## Y6Pt3Al2Ga (space group No. 5)
PET-OMat-S (machine-learned potential) results
ΔEf: -0.88 eV/atom

## zinc-blende InP (space group F-43m)
MACE-MPA-0 (machine-learned potential) results
cell volume per atom: 26.7 A^3/atom
expt.: volume = 25.03 Å³/atom (diffraction)

## In4AlN5 (space group No. 119)
GGA-PBEsol results
elastic constant C44: 87.83 GPa
Poisson's ratio from the Hill-averaged bulk and shear moduli: 0.317
empirically predicted hardness HV: 9.234 GPa
polycrystalline P-wave velocity: 5.955 km s⁻¹
speed of sound (shear waves, polycrystal): 3.082 km s⁻¹
θD from the mean sound velocity: 422.7 K

## Ba2IrO4 (space group I4/mmm), +1% biaxial strain in the (110) plane
GGA-PBEsol results
average DOS within approximately ±0.2 eV of the Fermi level: 0.519 states/eV per atom
energy relative to the unstrained structure: 1.962 meV atom⁻¹
⟨σ∥⟩ (tension positive): 2.034 GPa